Calculated properties

BaHg3Tl in I4mm was studied in DFT-r2SCAN, where its atomic volume equals 30.2 A^3/atom.
Within DFT-PBE, α-GaPO4 in P3121 is found to have an atomic volume of 13.6 A^3/atom. Measurements on it find a volume of 12.60 Å³/atom (173 K, diffraction).